Computed values

r2SCAN gives Cu3Au-type InPt<sub>3</sub> (-0.8% biaxial strain in the (111) plane) (remark: without LO-TO splitting) a highest optical phonon frequency at Γ of 187 cm⁻¹.
rev-vdW-DF2 gives ZnIr<sub>3</sub> (P4/mmm) (remark: without LO-TO splitting) a highest optical phonon frequency at Γ of 209 cm⁻¹.
MACE-MPA-0 (machine-learned potential) gives PdFe<sub>3</sub>C (Pm-3m) (remark: without LO-TO splitting) a highest optical phonon frequency at Γ of 568 cm⁻¹.
PET-OMAD-S (machine-learned potential) predicts that ZnAgCd<sub>2</sub> (Pm) (remark: without LO-TO splitting) has a highest optical phonon frequency at Γ of 181 cm⁻¹.
PBEsol predicts that HgZnSe2 (P-4m2) (at 4.5 GPa) (remark: without LO-TO splitting) has a highest optical phonon frequency at Γ of 236 cm⁻¹.
r2SCAN+D3(BJ) gives SnS<sub>2</sub> (Fd-3m) (remark: without LO-TO splitting) a highest optical phonon frequency at Γ of 326 cm⁻¹. Measurements on SnS2 (P-3m1) find a highest zone-centre phonon of 339 cm⁻¹ (single crystal, room-temperature far-infrared reflectivity).
HSE06 predicts that Mg3Pt2In (P4/mmm) (remark: without LO-TO splitting) has a highest optical phonon frequency at Γ of 310 cm⁻¹.
r2SCAN gives HgCs<sub>2</sub>ClBr<sub>3</sub> (Immm) (remark: without LO-TO splitting) a highest optical phonon frequency at Γ of 178 cm⁻¹.